Q: What does TPSSh give for β-Si3N4 (P63/m)?
A: The theoretical smallest direct gap is 5.535 eV.
Experimentally, Si3N4 (cubic spinel, Fd-3m) has a band gap of 4.8 eV (powder, soft X-ray absorption and emission spectroscopy).

Task: estimate the GW (G0W0 from r2SCAN) result for zirconium molybdate (No. 15) (-1% [100] uniaxial strain).
Answer: theoretical smallest direct gap 4.711 eV

Task: estimate the r2SCAN0 result for LiCuSc₂Se₄ (lithium copper scandium selenide) (No. 121) (under +5.4% shear between [100] and [001]).
Answer: theoretical smallest direct gap 3.495 eV

Task: estimate the DFT-HSE06 result for Li₃Na₃TePo₂ (No. 44) (+1.5% [001] uniaxial strain).
Answer: theoretical smallest direct gap 2.479 eV